Compound; Symmetry; Case; Functional; Remark; Result; experiment
Ag3MgF6; P2_1/c; (001) facet, outermost layer Ag, subsurface F; DFT (r2SCAN); -; tensile surface stress averaged over directions -0.1 N/m; -
EuPdH3; Pm-3m; (111) surface, ending in half a plane of Pd over EuH3; DFT (r2SCAN); -; work function 2.61 eV; -
Zr5Ga; Cmmm; (001) facet, outermost layer 3 Zr, subsurface Zr2Ga and, on the other side, outermost layer Zr2Ga, subsurface 3 Zr; DFT (r2SCAN); -; "mean surface energy 1.63 J/m²; mean tensile surface stress averaged over directions 2.5 N/m"; -
RbPaS3; Pm-3m; F on S's site; r2SCAN+rVV10 with HSE06 band edges; -; "unpaired electrons (charge +1) 0.00; unpaired electrons (charge 0) 1"; -
YTi2O5; Pmmn; -; r2SCAN+U; -; formation energy -3.43 eV/atom; -
alpha-quartz SiO2; P3_221; complex formed by C incorporated on the O sublattice and Hf incorporated on the Si sublattice (CO–HfSi); hybrid DFT (HSE06); C_O–Hf_Si(-1) has rearranged away from the named sites; net spin moment (charge -1) 1 μB; -
Ba2MgTeO6; Fm-3m; (110) facet, outermost layer 2 O, subsurface Ba2MgTeO2; DFT (r2SCAN); -; "filled surface states above valence top 0.50 eV; tensile surface stress averaged over directions 0.4 N/m"; -
BN; F-43m; complex formed by C incorporated on the N sublattice and O incorporated on the N sublattice (CN–ON); PBE0; -; "binding energy (positive if they attract) (C_N(0) + O_N(+1) → C_N–O_N(+1)) 0.14 eV; binding energy (positive if they attract) (C_N(-1) + O_N(+1) → C_N–O_N(0)) 0.85 eV"; -
Y2Se3; Fddd; As incorporated on the Se sublattice (AsSe), Wyck. 32h, x/a = 0.12, y/b = 0.37, z/c = 0.21; r2SCAN+rVV10 with HSE06 band edges; -; "transition level above valence band (+3/+1) 0.20 eV; transition level below conduction band (+3/+1) 1.87 eV; transition level above valence band (0/-1) 0.89 eV; transition level below conduction band (0/-1) 1.18 eV"; -
Ho2O3; Ia-3; (111) surface, ending in 3 O over 3 O and 3 O, from the bulk band edges; DFT (r2SCAN); 4f levels left out; ionization energy 6.29 eV; -
chalcopyrite CuInS2; -; small electron polaron; DFT (r2SCAN); no self-trapped carrier was found; trapping energy 0.00 eV; -
Y5Si0.75In2.25; P63/mcm; random alloy; DFT (r2SCAN); -; formation energy -0.59 eV/atom; -
Pt3Se4; R-3m; -; r2SCAN+rVV10; -; volume 20.0 Å³/atom; -
Ba2MnZn2As2O2; I4/mmm; (103) facet, outermost layer MnO, subsurface Ba; DFT (r2SCAN); -; work function 2.30 eV; -
LaY2Ni4Zn2; C2/m; (001) facet, outermost layer Y, subsurface Ni; DFT (r2SCAN); -; surface energy 1.27 J/m2; -
GdxY1−xTaO4 (x = 0.875); C2/c; random substitutional alloy; DFT (r2SCAN); -; mean sizes of spin moments in atomic spheres (Gd) 6.87 μB; -
sulvanite-type Cu3TaS4; P-43m; Tb on Cu's site; r2SCAN with HSE06 band edges; -; "unpaired electrons outside 4f shells (charge +2) 0.00; unpaired electrons outside 4f shells (charge +1) 1; unpaired electrons outside 4f shells (charge 0) 0.00; unpaired electrons outside 4f shells (charge -1) 1"; -
Ge3TeSe2; P3m1; Ga incorporated on the Ge sublattice (GaGe), 1c site (2/3, 1/3, 0.68); hybrid DFT (HSE06); -; "transition level above valence band (0/-1) 0.00 eV; transition level below conduction band (0/-1) 0.69 eV"; -
As2SeS2; P2_1/c; Ge incorporated on the As sublattice (GeAs), Wyckoff site 4e at 0.29, 0.67, 0.98, growth conditions giving the lowest defect formation energy; r2SCAN+rVV10 with HSE06 band edges; -; formation energy with Fermi level in mid gap 0.91 eV; -
Co21Ga0.5Cr1.5B6; Fm-3m; random substitutional alloy; DFT (r2SCAN); -; "mixing energy -1.9 meV/atom; interaction parameter -0.146 eV per shared site; net spin moment 0.84 μB/atom; density 8.38 g/cm³; volume above Vegard's law 0.0 %"; -
RhGeTe; Pbca; H interstitial (H_{i}), under the most favorable growth conditions for the defect; r2SCAN with HSE06 band edges; -; formation energy with Fermi level in mid gap 1.17 eV; -
Bi4FeS7; C2/m; -; DFT (r2SCAN); -; volume 24.5 Å³/atom; volume 24.51 Å³/atom (293 K, diffraction)
Cs3(B12H12)Br; R-3m; (10-11) surface, ending in half a plane of Cs2Br over H, from the bulk band edges; DFT (r2SCAN); -; ionization energy 5.64 eV; -
U2Co21B6; Fm-3m; dilute O solute on B's site; DFT (r2SCAN); with a chemical potential of -0.57 eV for the replaced atom; heat of solution from its element 0.51 eV; -